Computed values

beta-cristobalite SiO2 in I-42d, +0.5% biaxial strain in the (001) plane by GGA-PBE -> static dielectric constant 3.9 [expt.: unstrained SiO2 (amorphous): static permittivity = 3.9 (298 K)]
In1 P1 S4 in I-4, +2% biaxial strain in the (001) plane by GGA-PBE -> static dielectric constant 9.0
defect chalcopyrite CdAl2Se4 in I-4, +2.4% biaxial strain in the (001) plane, other dimensions held by GGA-PBEsol -> static dielectric constant 9.4
hafnium disulphide (HfS2) in P6_3mc by PBE+D3(BJ) -> static dielectric constant 30.1 [expt.: HfS2 (P-3m1): static permittivity = 23.1 (in the basal plane, infrared reflectivity)]
Au1 F5 K2 in Cmcm by PBE+D3(BJ) (remark: doubtful) -> static dielectric constant 4.4
Be3 Se4 Zn1 in R3m by GGA-PBEsol -> static dielectric constant 8.4
Ga2 In1 N6 Sc3 in P3m1, -1.2% biaxial strain in the (0001) plane by GGA-PBEsol -> static dielectric constant 41.7
ScN in F-43m, on the lattice of GaN by GGA-PBEsol -> static dielectric constant 11.8 [expt.: ScN (Fm-3m): static permittivity = 29.5 (film, spectroscopic ellipsometry)]
delafossite CuAlO2 in R-3m, +1.2% biaxial strain in the (0001) plane by GGA-PBE -> static dielectric constant 9.6 [expt.: unstrained CuAlO2 (R-3m): static permittivity = 9.3 (single crystal, in the basal plane, infrared reflectance and fringe fit)]
Al2 Bi1 O6 Sc1 in R3, -0.8% uniaxial strain along [0001] by GGA-PBE -> static dielectric constant 29.1
CDA (CsH2AsO4) in P2_1 by GGA-PBE -> static dielectric constant 6.6 [expt.: CsH2AsO4 (I-42d): static permittivity = 29 (single crystal, along c, unclamped)]
ZnAl2O4 spinel in Fd-3m by GGA-PBEsol -> static dielectric constant 8.8 [expt.: static permittivity = 8.5 (ceramic, at 12.3 GHz)]